BaB2HfO6 (R-3), uniaxial strain ∥ [11-20]: +2%, transverse dimensions constant by M05-2X => calculated Eg^dir 9.717 eV
wurtzite AlP (P63mc), at 0.5 GPa by HSE => calculated Eg^dir 3.326 eV; vs observed: AlP (phase not stated) at ambient pressure: smallest direct gap 3.62 eV (77 K)
lithium oxide (P4_2/mnm), -2.4% equibiaxial strain in (110) by PBE0 => calculated Eg^dir 5.815 eV
Pb5CdS5Se (P3m1), uniaxial strain ∥ [0001]: -1% by LDA => calculated Eg^dir 0.365 eV
Cs2CdCl3I (I4mm), on the lattice of Cs2PbCl3I by HISS+SOC => calculated Eg^dir 4.077 eV
CdHgZnSe3 (cadmium mercury zinc selenide) (Pmm2) by r²SCAN => calculated Eg^dir 0.523 eV
Ba2BiTaO6 (barium bismuth tantalum oxide) (C2/m), +1% equibiaxial strain in (100) by DD-RSH-CAM => calculated Eg^dir 4.283 eV; vs observed: Ba2BiTaO6 (R-3): band gap 3.2 eV (film, 40 nm, optical absorption)
CdSe (R3m), -2% uniaxial strain along [1-100] by HSE => calculated Eg^dir 1.471 eV, total energy per atom referenced to zero strain 1.648 meV atom⁻¹, uniaxial stress (tension positive) -0.893 GPa; vs observed: unstrained CdSe (hexagonal, P63mc): band gap 1.75 eV
CuMg2GaS4 (I-4) by HISS => calculated Eg^dir 3.652 eV, directional harmonic mean hole mass ⟨1/mh*⟩⁻¹ 0.803 mₑ
BeCd4Se5 (beryllium cadmium selenide) (I-4) by SCAN => calculated Eg^dir 1.383 eV
LiMgBi intermetallic (R-3m) by HSE => calculated Eg^dir 1.317 eV; vs observed: LiMgBi (antifluorite type, F-43m): band gap 0.4 eV
PbCd2S2Se (Cmc2_1) by HSE => calculated Eg^dir 2.820 eV
SrCaPI (R3m), in the unit cell of SrCaAsI by HSE => calculated Eg^dir 2.748 eV
rock-salt YN (Fm-3m), -3% uniaxial strain along [001] by GW (G0W0@HSE06) => calculated Eg^dir 1.476 eV; vs observed: unstrained YN (Fm-3m): smallest direct gap 1.45 eV (powder, optical absorption edge)
AlB4N5 (Imm2) by HSEsol => calculated Eg^dir 4.623 eV
BSeCl (Amm2), uniaxial strain ∥ [010]: +1% by HISS => calculated Eg^dir 3.356 eV
SrCa3Te2S2 (Cmmm), +1.5% equibiaxial strain in (001) by HSE => calculated Eg^dir 2.710 eV
In2Al2AsSb3 (P-4m2) by HSE => calculated Eg^dir 0.970 eV, directional harmonic mean hole mass ⟨1/mh*⟩⁻¹ 0.142 mₑ, GH 29.51 GPa, E_VRH 74.72 GPa, elastic tensor component C11 98.12 GPa, elastic tensor component C12 22.01 GPa
MgO (Fm-3m), +1.6% uniaxial strain along [110] by QSGW => calculated Eg^dir 8.793 eV; vs observed: unstrained MgO (rock salt, Fm-3m): band gap 7.83 eV
AgAl3Bi2Te2 (P-4m2) by HSE => calculated Eg^dir 0.702 eV
TlGa3Al2P6 (thallium gallium aluminum phosphide) (P3m1) by LDA => calculated Eg^dir 0.502 eV
HgZn3Se4 (mercury zinc selenide) (P-43m) by r2SCAN-L => calculated Eg^dir 0.854 eV
C2MgN2S2 (P2_1/c), in the unit cell of C2HgN2S2 by r²SCAN => calculated Eg^dir 3.579 eV
SnPt2S2Se4 (Cm) by HSE06+D3(BJ) => calculated Eg^dir 1.618 eV